DFT results

## DyFe3BC2 [P6_3mc]
DFT-PBE results
enthalpy of formation: 0.0 eV atom⁻¹

## Cu2O [Pn-3m], -0.75% biaxial strain in the (001) plane
BLYP results
volume: 14 A^3/atom
experimental value: unstrained Cu2O (Pn-3m): volume = 12.96 Å³/atom (diffraction)

## LaInSeTe [R3m]
DFT-PBE results
electron effective mass m*: 0.79 m_0

## ordered Cd0.4Zn0.6Se0.2Te0.8 [R3m]
DFT (LDA) results
directional harmonic mean hole mass ⟨1/mh*⟩⁻¹: 0.196 m_0

## δ-WC
DFT-PBE results
density of states within about 0.2 eV of the Fermi energy: 0.139 states/eV per atom
Voigt–Reuss–Hill shear modulus: 290.2 GPa
VRH-averaged elastic modulus E: 698.5 GPa
single-crystal elastic constant C11: 718.9 GPa
single-crystal elastic constant C12: 234.3 GPa
single-crystal elastic constant C13: 168.1 GPa
experimental value: shear modulus = 265 GPa, Young's modulus = 700 GPa (single crystal, whisker, along its axis), C11 = 720 GPa (single crystal), C12 = 254 GPa (single crystal), C13 = 267 GPa (single crystal)

## ordered Mg0.5Cd0.5Te [R3m], -0.75% biaxial strain in the (0001) plane
DFT-PBEsol results
remark: doubtful
ε(0): 9

## Mg2LaCo9 [R-3m]
PET-OMat-S (machine-learned potential) results
softest optical mode frequency at q = 0 (negative if unstable): 55.00 cm^-1

## CrNb2O7 [Cm]
DFT (r2SCAN) results
magnetization M: 0.2 μ_B/atom

## ScCu2GaO4 [C2/m]
DFT (r2SCAN) results
remark: doubtful: it includes the strain energy of another functional's geometry
enthalpy of formation: -2.0 eV atom⁻¹

## Na2Li2VO4 [Cmcm]
DFT (r2SCAN) results
computed Eg sampled on the k-grid (possibly larger than the full-zone gap, set to 0 when less than 0.1 eV): 0.73 eV

## SrBr2 [P4_2/mnm]
vdW-DF-C09 results
softest optical mode frequency at q = 0 (negative if unstable): -42.99 cm^-1

## GaB5N4P2 [Amm2]
HSE06@PBE results
computed lowest direct bandgap: 1.524 eV

## Ba2SrSi6 [P-3m1]
DFT-PBEsol results
density of states within about 0.2 eV of the Fermi energy: 0.311 states/eV per atom

## Zn3HgSe4 [Pm], -0.5% biaxial strain in the (010) plane
PBE+D3(BJ) results
computed lowest direct bandgap: 0.543 eV

## RuNiSi2 [P2_1], -2% uniaxial strain along [010]
DFT (r2SCAN) results
volume: 12 A^3/atom

## MgZn2HgSe4 [Pmm2], +1% biaxial strain in the (001) plane
MACE-MPA-0 (machine-learned potential) results
volume: 26 A^3/atom

## FePt2Ni [P4/mmm]
DFT-PBEsol results
volume: 13 A^3/atom

## L12 ScGa3
DFT (LDA) results
enthalpy of formation: -0.6 eV atom⁻¹

## FeCoB [Ima2], -1.5% biaxial strain in the (001) plane
PET-OMat-S (machine-learned potential) results
elastic strain energy: 5.491 meV/atom
half-trace of the in-plane stress tensor (compression negative): -6.627 GPa

## rock-salt AgCl, -0.8% uniaxial strain along [001]
DFT-PBE results
elastic strain energy: 0.108 meV/atom
uniaxial normal stress (compression negative): -0.184 GPa

## L10 FeNi [P4/mmm], +2% biaxial strain in the (001) plane
DFT-PBEsol results
unit-cell edge length a: 2.516 Å
c lattice constant: 3.464 Å
ρ: 8.672 g/cm³
average nearest-neighbor distance: 2.483 Å
minimum first-shell distance around Fe: 2.483 Å
maximum first-shell bond length around iron: 2.516 Å
experimental value: unstrained FeNi (tetrataenite, P4/mmm): density = 8.28 g/cm³; unstrained FeNi (tetrataenite, tetraauricupride type, P4/mmm): a = 2.533, c = 3.582 Å (primitive tetragonal cell, Z=1)

## stishovite (SiO2) [P4_2/mnm], at 8 GPa
PBE+D3 results
mean electronic dielectric constant ε∞: 3.416
experimental value: SiO2 (α-quartz, P3121) at ambient pressure: electronic permittivity = 2.4

## YAgTi2O6 [Pmn2_1]
DFT (r2SCAN) results
enthalpy of formation: -3.0 eV atom⁻¹

## ordered Mg0.5Zn0.5Se [R3m], at 1.5 GPa
DFT (r2SCAN) results
computed lowest direct bandgap: 2.336 eV